DFT results

In the lab, LaWN3 (R3c) shows a band gap of 1.2 eV (powder). HSE06 hybrid DFT predicts that rhombohedral lanthanum tungsten nitride (R3c, no. 161) has a calculated electronic band gap of 1.99 eV.
HSE06 hybrid DFT predicts that trigonal H6 Mg1 Sr2 (P-3, no. 147) has a calculated electronic band gap of 3.72 eV.
r2SCAN meta-GGA gives rhombohedral P1 Po1 Y2 (R-3m, no. 166) a calculated electronic band gap of 0.00 eV.
HSE06 hybrid DFT gives triclinic Al1 As1 In2 Se3 (P1, no. 1) a calculated electronic band gap of 1.65 eV.
HSE06+D3 gives hexagonal Br2 Ce1 O1 (P6$_{3}$/mmc, no. 194) a calculated electronic band gap of 2.03 eV.
r2SCAN meta-GGA predicts that rhombohedral Co8 Cu1 Zr3 (R3m, no. 160) has a calculated electronic band gap of 0.00 eV.
HSE06 hybrid DFT gives trigonal yttrium oxyselenide (P-3m1, no. 164) a calculated electronic band gap of 3.20 eV.
G0W0 with spin-orbit coupling predicts that monoclinic As2 Ba1 P1 (C2/m, no. 12) has a calculated electronic band gap of 1.10 eV.
HSE06 hybrid DFT gives SrMgCl4 (I41/a) a calculated electronic band gap of 6.62 eV.
r2SCAN meta-GGA gives orthorhombic In5 Rh3 Y2 (Cmc2$_{1}$, no. 36) a calculated electronic band gap of 0.00 eV.
DD-RSH-CAM with spin-orbit coupling predicts that monoclinic aluminum orthotantalate (C2/m, no. 12) has a calculated electronic band gap of 7.47 eV.
HSE06 hybrid DFT gives tetragonal Ag3 Ga3 Se8 Si1 (P-4, no. 81) a calculated electronic band gap of 2.04 eV.
r2SCAN meta-GGA gives V8Rh (I4/mmm) a calculated electronic band gap of 0.00 eV.
HSE06 hybrid DFT predicts that rhombohedral Be3 Te4 Zn1 (R3m, no. 160) has a calculated electronic band gap of 2.49 eV.
HSE06 hybrid DFT gives tetragonal Hf2 O6 Ti1 (P4$_{2}$/mnm, no. 136) a calculated electronic band gap of 4.31 eV.
r2SCAN meta-GGA gives tetragonal ordered Mg$_{0.5}$Cd$_{0.5}$SiAs$_{2}$ (I-4, no. 82) a calculated electronic band gap of 1.58 eV.
HSE06 hybrid DFT gives Gd2WO6 (P212121) a calculated electronic band gap of 4.95 eV.
HSE06 hybrid DFT gives Sb2O(SO4)(TeO3) (P-1) a calculated electronic band gap of 4.67 eV.
HSE06 hybrid DFT gives monoclinic H1 Rb1 Sn1 (P2$_{1}$/m, no. 11) a calculated electronic band gap of 1.00 eV.
HSE06 hybrid DFT gives triclinic F3 Na1 Pd1 (P-1, no. 2) a calculated electronic band gap of 2.62 eV.
HSE06 hybrid DFT predicts that rhombohedral B2 Ba1 O6 Sn1 (R-3, no. 148) has a calculated electronic band gap of 5.72 eV.
HSE06 hybrid DFT gives rhombohedral Bi1 S1 Sb1 Te2 (R3m, no. 160) (remark: without spin-orbit coupling) a calculated electronic band gap of 0.64 eV.
G0W0 with spin-orbit coupling gives rhombohedral ordered MgSe$_{0.5}$S$_{0.5}$ (R-3m, no. 166) a calculated electronic band gap of 3.76 eV.
r2SCAN meta-GGA predicts that orthorhombic Mg2 Sr1 Zn4 (Immm, no. 71) has a calculated electronic band gap of 0.00 eV.
r2SCAN meta-GGA gives tetragonal Nb5 Ti2 (I4/mmm, no. 139) a calculated electronic band gap of 0.00 eV.
HSE06 hybrid DFT predicts that Na3LiWO5 (P-1) has a calculated electronic band gap of 5.05 eV.
HSE06 hybrid DFT predicts that orthorhombic O5 Sr1 Ti2 (Pmmn, no. 59) has a calculated electronic band gap of 4.94 eV.
r2SCAN meta-GGA predicts that Zr3TiN4 (R-3m) has a calculated electronic band gap of 0.00 eV.
r2SCAN meta-GGA predicts that tetragonal Ag2 Be1 S4 Sn1 (I-42m, no. 121) has a calculated electronic band gap of 0.76 eV.
G0W0 with spin-orbit coupling predicts that orthorhombic ordered In$_{0.5}$Al$_{0.5}$O (Ima2, no. 46) has a calculated electronic band gap of 2.05 eV.
HSE06+D3 predicts that chalcopyrite BeSiSb2 (I-42d) has a calculated electronic band gap of 0.83 eV.
HSE06 hybrid DFT gives orthorhombic H1 Si1 Y1 (Cmcm, no. 63) a calculated electronic band gap of 0.00 eV.